DFT results

Crystal  Space group  Case  experimental value  Method  Remark  Result
Ge2Sc2Te5  R3m  P = 0.5 GPa  -  rev-vdW-DF2  -  volume strain εV -1.595 %
CuGaSe2  I41/amd  -  -  DFT (PBE)  -  DOS near EF (about ±0.2 eV) 0.401 states/eV per atom; ΔE (vs. I-42d phase) 227.7 meV/atom
Lu4S5O  Cm  -  -  DFT (PBE)  -  cell volume per atom 21.0 Å3/atom
Pt3TeSSe4  -  2D sheet  -  DFT (PBE)  doubtful  valence band maximum below the vacuum level 5.69 eV
Ga2AlAs3  P3m1  -1.5% biaxial strain in the (0001) plane  -  GFN1-xTB (tight binding)  -  cell volume per atom 22.7 Å3/atom
LaSb5O12  R-3m  +1.5% isotropic strain within the (0001) plane  unstrained LaSb5O12 (R-3m): a = 7.271, c = 16.467 Å (single crystal, 295 K, single-crystal XRD)  DFT (PBEsol)  -  a 7.419 Å; lattice parameter c 16.30 Å; density ρ 6.024 g/cm3; mean NN distance 2.032 Å; shortest O–X distance (X in the first shell) 1.985 Å; longest O bond length in the first coordination shell 2.007 Å
LuCuNBr  P3m1  -  -  hybrid DFT (HSE06)  -  theoretical electronic band gap 3.22 eV
matlockite (PbFCl)  -  P = 4 GPa  -  DFT (PBEsol)  -  volume strain εV -5.694 %
Cd4SSe2Te  P3m1  -  -  DFT (r2SCAN)  without LO-TO splitting  highest Γ-point phonon frequency 272 1/cm
ScIn2AlO6  Cm  +0.5% uniaxial strain along [100]  -  DFT (PBE)  -  a 13.18 Å; b-axis lattice constant 3.269 Å; lattice parameter c 6.238 Å; density ρ 5.031 g/cm3; mean NN distance 1.957 Å; shortest In–X distance (X in the first shell) 2.011 Å
Mo4Co3  R3  at 10 GPa  -  EAM (force field)  -  cell volume per atom 13.3 Å3/atom
MoTe2 (molybdenum ditelluride)  -  2D sheet, under an in-plane biaxial strain of +1.2%  -  DFT (PBE)  -  valence band maximum below the vacuum level 4.95 eV